First-principles data

HSE06+D3(BJ) predicts that 1T-NbSe2 [P-3m1] (+1.5% uniaxial strain along [1-100]) has a volume per atom of 20.1 Å³/atom. As measured, unstrained NbSe2 (P-6m2) has a volume of 22.24 Å³/atom (diffraction).
PBEsol gives ordered Sn₀.₅Si₀.₅O₂ [C222₁, #20] a volume per atom of 16.2 Å³/atom.
r²SCAN predicts that B₇N₄P₃ [I4̄m2, #119] has a calculated smallest valence-to-conduction band gap at the same k-point of 1.068 eV.
rVV10 gives iodine (I) [P2/c, #13] (ε_biax = -1% in the (001) plane) a lowest zone-centre optic mode frequency (negative when imaginary) of 27.16 1/cm.
PBEsol gives Cu3Au-type ZrIr₃ (remark: without LO-TO splitting) a maximum zone-center phonon frequency (no LO-TO splitting) of 213 1/cm.
HSE06 gives Cu₂SnTe₃ [Imm2, #44] (ε_biax = -0.8% in the (001) plane) a strain energy E_s of 0.731 meV per atom and a mean in-plane normal stress in the tension-positive convention of -0.513 GPa.
DD-RSH-CAM predicts that ordered AgTe₀.₂₅S₁.₇₅ [P1, #1] (ε_biax = +2.4% in the (001) plane) has a calculated smallest valence-to-conduction band gap at the same k-point of 2.758 eV.
LDA (VWN) predicts that Hf2ZrTiN4 [P-6m2] has a D(E) averaged from about 0.2 eV below to about 0.2 eV above E_F of 0.286 states/eV per atom.
PET-OMat-S (machine-learned potential) gives TaWGe2 [Pm] an E_f of 0.17 eV/atom.
LDA gives CsLiMgS₂ [I4̄m2, #119] an effective mass of electrons of 0.43 m_0.
AM05 gives Cu₂CdGeTe₄ [I4̄2m, #121] (uniaxial strain ∥ [001]: -0.8%) a strain energy E_s of 0.222 meV per atom and a uniaxial normal stress (compression negative) of -0.291 GPa.
HSE06 gives SrLiSF [P4/nmm, #129] a calculated smallest valence-to-conduction band gap at the same k-point of 4.701 eV and a direction-averaged hole mass m_h (harmonic mean) of 0.958 m_0.
HSE06 predicts that MgZr₂Rh [P4mm, #99] (remark: without LO-TO splitting) has a maximum zone-center phonon frequency (no LO-TO splitting) of 285 1/cm.
HLE17 gives Mg₄PdTl [I422, #97] a D(E) averaged from about 0.2 eV below to about 0.2 eV above E_F of 0.351 states/eV per atom.
HSE06 gives inverse Heusler Fe₂NiGa a D(E) averaged from about 0.2 eV below to about 0.2 eV above E_F of 0.574 states/eV per atom, a degree of spin polarisation around E_F of -55.37 % and a maximum spin magnetic moment on a single atom of 3.157 Bohr magnetons.
PBEsol gives MgCd₃STe₃ [Pm, #6] a lowest zone-centre optic mode frequency (negative when imaginary) of 26.42 1/cm.
TM gives RbCdIrBr₄Cl₂ [C2, #5] an effective mass of electrons of 2.37 m_0.
PET-OMat-S (machine-learned potential) gives SrNi₂Ga₃ [P6/mmm, #191] a lowest zone-centre optic mode frequency (negative when imaginary) of 90.45 1/cm.
optB88-vdW predicts that Hf₃ZrCN₂ [I4mm, #107] (remark: doubtful: it includes the strain energy of another functional's geometry) has an E_f of -1.55 eV/atom.
HSE06 predicts that MgHg₂S₃ [Cmc2₁, #36] has a volume per atom of 24.8 Å³/atom.
PBEsol predicts that magnesium germanium arsenide (MgGeAs₂) [I4̄2d, #122] has a C44 of 36.26 GPa, an isotropic Poisson ratio (VRH) of 0.310, a longitudinal wave velocity of the polycrystalline aggregate of 4.661 km/s, an aggregate shear-wave velocity V_S of 2.445 km/s and a Debye temperature (elastic) of 279.7 K.
r²SCAN predicts that Sc₃Y₂Al₂N₇ [R3̄m, #166] has an E_f of -1.76 eV/atom.
r²SCAN gives LaNi₂P₂ [I4/mmm, #139] (biaxially strained by +2% in the (001) plane, cell otherwise fixed) a D(E) averaged from about 0.2 eV below to about 0.2 eV above E_F of 0.417 states/eV per atom, a free-carrier plasma energy averaged over all directions of 4.105 eV, an in-plane Drude plasma frequency of 3.946 eV, a Drude ħω_p (c-axis component) of 4.408 eV, a mean ρ_0 × λ over crystal directions of 15.31 10⁻¹⁶ Ω m² and an ab-plane ρ × λ of 16.72 10⁻¹⁶ Ω m².
LDA (VWN) gives KAgF₂ [P6₃/mmc, #194] a direction-averaged hole mass m_h (harmonic mean) of 5.219 m_0.
HSE06 gives LaPdIrGe₂ [I4̄m2, #119] (cell parameters taken from LaCoIrGe₂) a calculated electronic band gap of 0.00 eV.
r²SCAN gives Li₂SiN₂ [I4/mmm, #139] a direction-averaged hole mass m_h (harmonic mean) of 1.312 m_0.
LDA (VWN) gives Co₂AuIn [P4/mmm, #123] a D(E) averaged from about 0.2 eV below to about 0.2 eV above E_F of 1.308 states/eV per atom, a mean Fermi velocity ⟨v_F⟩ of 1.754 10⁵ m/s, a degree of spin polarisation around E_F of -78.26 % and a maximum spin magnetic moment on a single atom of 1.014 Bohr magnetons.
PET-OMAD-S (machine-learned potential) gives SrBiAsO₆ [P312, #149] (ε_biax = +2.4% in the (0001) plane) a volume per atom of 14.7 Å³/atom.
WC gives FeGa₂Te₄ [P4̄2m, #111] (-3.6% strain along [001], no Poisson relaxation) (remark: not the ground state) a D(E) averaged from about 0.2 eV below to about 0.2 eV above E_F of 0.348 states/eV per atom, a degree of spin polarisation around E_F of -72.68 % and a maximum spin magnetic moment on a single atom of 3.023 Bohr magnetons.
HSE06 gives LaLuIr₄B₄N₂ [Cmmm, #65] an E_f of -1.00 eV/atom.
PBEsol predicts that Zn2Zr3O8 [C2/m] has a static dielectric constant of 26.4.
PBEsol gives cubic antiperovskite Ca3GeO [Pm-3m] (at 8 GPa) (remark: without LO-TO splitting) a maximum zone-center phonon frequency (no LO-TO splitting) of 430 1/cm.